Computed values

When tetragonal ZrRu$_2$Ge (P4/mmm) is calculated with r2SCAN, the ρ$_{calc}$ is 9.958 g/cc, the mean nearest-neighbour distance is 2.709 angstrom, the lattice parameter a is 4.327 angstrom, the unit-cell parameter c is 3.260 angstrom and the average distance from the Zr site to its 8 nearest neighbors is 2.709 angstrom.
When tetragonal KNaZrCl$_6$ (I$\bar{4}$) is calculated with r2SCAN, the ρ$_{calc}$ is 2.462 g/cc, the mean nearest-neighbour distance is 2.609 angstrom, the lattice parameter a is 7.018 angstrom, the unit-cell parameter c is 10.02 angstrom, the average distance from K to its 8 nearest neighbors is 3.359 angstrom and the average distance from Na to its 8 nearest neighbors is 3.238 angstrom.
We ran r2SCAN on orthorhombic Sc$_2$Mg (Cmcm) and found that its ρ$_{calc}$ is 2.649 g/cc, its mean nearest-neighbour distance is 3.142 angstrom, its lattice parameter a is 3.432 angstrom, its lattice parameter b is 16.26 angstrom, its unit-cell parameter c is 5.133 angstrom and its average distance from the Mg site to its 12 nearest neighbors is 3.227 angstrom.
When trigonal Ba$_2$NiPt$_2$ (P$\bar{3}$m1) is calculated with r2SCAN, the ρ$_{calc}$ is 7.483 g/cc, the mean nearest-neighbour distance is 2.752 angstrom, the lattice parameter a is 4.412 angstrom, the unit-cell parameter c is 9.526 angstrom, the average distance from Ni to its 6 nearest neighbors is 2.589 angstrom and the average distance from Pt to its 6 nearest neighbors is 2.651 angstrom.
We ran r2SCAN on MgCd2O3 (Cc) and found that its ρ$_{calc}$ is 5.629 g/cc, its mean nearest-neighbour distance is 2.043 angstrom, its lattice parameter a is 5.968 angstrom, its lattice parameter b is 10.46 angstrom, its unit-cell parameter c is 5.924 angstrom and its lattice angle β of the conventional cell is 108.5 °.
When tetragonal LiAgIn$_2$S$_4$ (I$\bar{4}$) is calculated with r2SCAN, the ρ$_{calc}$ is 4.134 g/cc, the mean nearest-neighbour distance is 2.470 angstrom, the lattice parameter a is 5.807 angstrom, the unit-cell parameter c is 11.26 angstrom and the average distance from the In site to its 4 nearest neighbors is 2.477 angstrom.
When trigonal NbVInC (P$\bar{3}$m1) is calculated with r2SCAN, the ρ$_{calc}$ is 7.673 g/cc, the mean nearest-neighbour distance is 2.315 angstrom, the lattice parameter a is 3.123 angstrom, the unit-cell parameter c is 13.88 angstrom and the average distance from the Nb site to its 3 nearest neighbors is 2.177 angstrom.
We ran r2SCAN on hexagonal LiBa$_2$CuP$_2$ (P$\bar{6}$m2) and found that its ρ$_{calc}$ is 4.632 g/cc, its mean nearest-neighbour distance is 2.788 angstrom, its lattice parameter a is 4.337 angstrom, its unit-cell parameter c is 8.959 angstrom and its average distance from the P site to its 3 nearest neighbors is 2.504 angstrom.
When orthorhombic HfTaTi$_2$N$_4$ (Pmmm) is calculated with r2SCAN, the ρ$_{calc}$ is 10.23 g/cc, the mean nearest-neighbour distance is 2.167 angstrom, the lattice parameter a is 3.087 angstrom, the lattice parameter b is 4.349 angstrom, the unit-cell parameter c is 6.183 angstrom and the average distance from the Ta site to its 6 nearest neighbors is 2.176 angstrom.
When tetragonal ErNbSi (P4/nmm) is calculated with PBEsol, the ρ$_{calc}$ is 7.887 g/cc, the mean nearest-neighbour distance is 2.781 angstrom, the lattice parameter a is 3.979 angstrom, the unit-cell parameter c is 7.667 angstrom and the average distance from the Er site to its 13 nearest neighbors is 3.295 angstrom.
We ran r2SCAN on orthorhombic WCu$_3$ (Pmm2) and found that its ρ$_{calc}$ is 12.17 g/cc, its mean nearest-neighbour distance is 2.521 angstrom, its lattice parameter a is 2.521 angstrom, its lattice parameter b is 4.258 angstrom, its unit-cell parameter c is 4.758 angstrom and its average distance from the Cu site to its 12 nearest neighbors is 2.625 angstrom.
We ran r2SCAN on MgSn2ZnSe4 (P-42m) and found that its ρ$_{calc}$ is 4.364 g/cc, its mean nearest-neighbour distance is 2.605 angstrom, its lattice parameter a is 6.058 angstrom, its unit-cell parameter c is 6.667 angstrom and its average distance from the Sn site to its 4 nearest neighbors is 2.906 angstrom.
We ran HSE06 on tetragonal Ca$_2$Ag$_2$SeTeF$_2$ (P4mm) and found that its ρ$_{calc}$ is 5.670 g/cc, its mean nearest-neighbour distance is 2.599 angstrom, its lattice parameter a is 4.097 angstrom, its unit-cell parameter c is 9.430 angstrom and its average distance from the Ca site to its 4 nearest neighbors is 2.394 angstrom.
We ran r2SCAN on tetragonal YSnSb$_2$ (P4/mmm) and found that its ρ$_{calc}$ is 6.216 g/cc, its mean nearest-neighbour distance is 3.079 angstrom, its average distance from Sn to its 6 nearest neighbors is 3.112 angstrom and its average distance from Y to its 6 nearest neighbors is 3.112 angstrom.
When monoclinic In$_2$AlSbAs$_2$ (Cm) is calculated with r2SCAN, the ρ$_{calc}$ is 5.131 g/cc, the mean nearest-neighbour distance is 2.565 angstrom, the lattice parameter a is 14.32 angstrom, the lattice parameter b is 4.309 angstrom, the unit-cell parameter c is 6.108 angstrom and the lattice angle β of the conventional cell is 114.9 °.
When orthorhombic SrLuCo$_4$Ge$_4$ (Cmmm) is calculated with r2SCAN, the ρ$_{calc}$ is 8.192 g/cc, the mean nearest-neighbour distance is 2.471 angstrom, the lattice parameter a is 5.588 angstrom, the lattice parameter b is 10.22 angstrom, the unit-cell parameter c is 5.601 angstrom and the average distance from Lu to its 16 nearest neighbors is 3.159 angstrom.
We ran r2SCAN on trigonal TaMoSi$_4$C$_6$ (P3m1) and found that its ρ$_{calc}$ is 5.595 g/cc, its mean nearest-neighbour distance is 1.921 angstrom, its lattice parameter a is 3.131 angstrom, its unit-cell parameter c is 16.13 angstrom and its average distance from the Ta site to its 4 nearest neighbors is 2.066 angstrom.
We ran r2SCAN on rhombohedral AgAs$_3$ (R$\bar{3}$m) and found that its ρ$_{calc}$ is 7.030 g/cc, its mean nearest-neighbour distance is 2.683 angstrom, its lattice parameter a is 3.731 angstrom, its unit-cell parameter c is 19.55 angstrom and its average distance from the As site to its 6 nearest neighbors is 2.689 angstrom.
We ran r2SCAN+D3(BJ) on rhombohedral ZnSb$_2$Se (R3m) and found that its ρ$_{calc}$ is 5.629 g/cc, its mean nearest-neighbour distance is 2.622 angstrom, its lattice parameter a is 4.064 angstrom, its unit-cell parameter c is 23.99 angstrom and its average distance from the Se site to its 3 nearest neighbors is 2.431 angstrom.
We ran r2SCAN on 2H-gallium antimonide and found that its ρ$_{calc}$ is 5.518 g/cc, its mean nearest-neighbour distance is 2.652 angstrom, its lattice parameter a is 4.321 angstrom, its unit-cell parameter c is 7.127 angstrom and its shortest Ga nearest-neighbor distance is 2.652 angstrom. When GaSb (F-43m) is measured, the density is 5.6137 g/cm³ (single crystal, 298 K).
When tetragonal LaCoGe$_3$ (I4mm) is calculated with r2SCAN, the ρ$_{calc}$ is 7.436 g/cc, the mean nearest-neighbour distance is 2.488 angstrom, the lattice parameter a is 4.342 angstrom, the unit-cell parameter c is 9.851 angstrom and the Ge-site bond distance averaged over the first neighbor shell is 2.342 angstrom. In the lab, it shows a = 4.351, c = 9.872 Å (tetragonal BaNiSn3 type, 300 K, powder X-ray diffraction).
When orthorhombic ordered In$_{0.5}$Ga$_{0.5}$Se (Pmn2$_1$) is calculated with PBEsol, the ρ$_{calc}$ is 6.015 g/cc, the mean nearest-neighbour distance is 2.556 angstrom, the lattice parameter a is 3.978 angstrom, the lattice parameter b is 10.60 angstrom, the unit-cell parameter c is 4.485 angstrom and the average distance from the Se site to its 3 nearest neighbors is 2.593 angstrom.
We ran r2SCAN on hexagonal CaAu$_3$B (P$\bar{6}$m2) and found that its ρ$_{calc}$ is 11.92 g/cc, its mean nearest-neighbour distance is 2.504 angstrom, its lattice parameter a is 5.592 angstrom, its unit-cell parameter c is 3.302 angstrom and its average distance from the Au site to its 2 nearest neighbors is 2.323 angstrom.
When KNa2Sb (Fm-3m) (-1.6% biaxial strain in the (001) plane) is calculated with PBEsol, the ρ$_{calc}$ is 3.080 g/cc, the mean nearest-neighbour distance is 3.309 angstrom, the minimum distance from Na to its nearest neighbors is 3.309 angstrom, the first-shell Na bond distance (max.) is 3.309 angstrom and the relative change in the (001) interplanar spacing is 1.450 %.
When Sc5Co4Ni (P4/mmm) (+2.4% uniaxial strain along [100]) is calculated with r2SCAN, the ρ$_{calc}$ is 5.484 g/cc, the mean nearest-neighbour distance is 2.718 angstrom, the minimum distance from Co to its nearest neighbors is 2.698 angstrom, the first-shell Co bond distance (max.) is 2.762 angstrom and the average transverse strain is -0.513 %.
When monoclinic Ca$_5$As$_8$ (C2/m) is calculated with r2SCAN, the ρ$_{calc}$ is 4.014 g/cc, the mean nearest-neighbour distance is 2.633 angstrom, the lattice parameter a is 7.184 angstrom, the lattice parameter b is 12.40 angstrom, the unit-cell parameter c is 7.808 angstrom and the lattice angle β of the conventional cell is 107.9 °.
When cubic Rh$_2$ZnAl (Fm$\bar{3}$m) (+2% uniaxial strain along [001]) is calculated with r2SCAN, the ρ$_{calc}$ is 9.302 g/cc, the mean nearest-neighbour distance is 2.586 angstrom, the minimum distance from Al to its nearest neighbors is 2.586 angstrom, the first-shell Al bond distance (max.) is 2.586 angstrom and the average transverse strain is -0.612 %.
We ran HSE06 on rhombohedral Y$_2$In$_2$AlN$_5$ (R$\bar{3}$m) and found that its ρ$_{calc}$ is 6.747 g/cc, its mean nearest-neighbour distance is 2.296 angstrom, its lattice parameter a is 3.299 angstrom, its unit-cell parameter c is 39.51 angstrom and its average distance from the In site to its 6 nearest neighbors is 2.328 angstrom.
When monoclinic ordered Al$_{0.25}$Ga$_{0.75}$O (C2) is calculated with r2SCAN, the ρ$_{calc}$ is 4.714 g/cc, the mean nearest-neighbour distance is 1.909 angstrom, the lattice parameter a is 5.098 angstrom, the lattice parameter b is 8.245 angstrom, the unit-cell parameter c is 5.101 angstrom and the lattice angle β of the conventional cell is 99.57 °.
We ran r2SCAN on rhombohedral Nb$_2$AlC (R3m) and found that its ρ$_{calc}$ is 6.415 g/cc, its mean nearest-neighbour distance is 2.352 angstrom, its lattice parameter a is 3.095 angstrom, its unit-cell parameter c is 21.04 angstrom and its average distance from the Al site to its 13 nearest neighbors is 3.027 angstrom. When Nb2AlC (P63/mmc) is measured, the density is 6.34 g/cm³ (polycrystal).
When PtTe2 (Fd-3m) is calculated with r2SCAN, the ρ$_{calc}$ is 8.419 g/cc, the mean nearest-neighbour distance is 2.693 angstrom, the lattice parameter a is 11.24 angstrom and the average distance from the Te site to its 3 nearest neighbors is 2.693 angstrom. Measurements on PtTe2 (moncheite, P-3m1) find a density of 10.16 g/cm³.
When triclinic MgHgIn$_2$F$_{10}$ (P$\bar{1}$) is calculated with PBEsol, the ρ$_{calc}$ is 5.265 g/cc, the mean nearest-neighbour distance is 2.028 angstrom, the lattice parameter a is 5.149 angstrom, the lattice parameter b is 5.767 angstrom, the unit-cell parameter c is 7.761 angstrom and the average distance from the Mg site to its 6 nearest neighbors is 2.006 angstrom.